DFT results

Experiment gives CuF2 (P21/c) a density of 4.85 g/cm³. At the HSE06 level, monoclinic CuF2 shows a calculated lowest direct bandgap of 4.90 eV and a crystal density of 4.75 g/cc. At the r2SCAN level, Na2CuFe2O6 (space group P1) shows a maximum local moment m_max of 3.75 μB, a J_s of 0.00 T and an energy of the lowest non-ferromagnetic order relative to the ferromagnetic state of -54 meV per magnetic atom. At the DD-r2SCANH level, Mg(SO3F)2·4H2O (space group C2/m) shows a difference between the lowest direct and fundamental band gaps (E_dir − E_g) in DD-r2SCANH of 0.08 eV. According to PBE, CuSm2CsSe4 (space group Cmcm, No. 63) has a formation energy of -1.50 eV atom⁻¹. According to r2SCAN, W2IrB6 (space group C2/m) (no spin) has a formation energy of -0.28 eV atom⁻¹. According to r2SCAN+rVV10, BaSrO2 (space group R-3m) has a net magnetization of 0.00 μ_B/atom. According to r2SCAN, Nd2Si2O7 (space group C2/m, No. 12) has a formation energy of -3.41 eV atom⁻¹. According to r2SCAN, V4ScC5 (space group R-3m, No. 166) has a G-modulus of 202 GPa and a Young's modulus of elasticity of 490 GPa. Experiment gives BiO2 (C2/c) a volume of 13.98 Å³/atom (diffraction). At the r2SCAN+D4 level, BiO2 (space group C2/c, No. 15) shows an atomic volume of 14.1 A^3/atom. At the PBE level, MoTi3C2Se2 (space group P2_1/m, No. 11) shows a bulk modulus B of 165 GPa. In the lab, MnBr2 (CdI2 type, P-3m1) shows a density of 4.385 g/cm³ (298 K, pycnometry in toluene). According to r2SCAN+U+rVV10, MnBr2 (space group P42/nmc) has a crystal density of 3.88 g/cc. According to Boltzmann equation in r2SCAN+rVV10, Rb2SnTeO6 (space group P-31c) (temperature: 300) has a direction-averaged lattice contribution to the thermal conductivity at 300 K from Boltzmann transport theory at the r2SCAN level of 2.95 W/mK.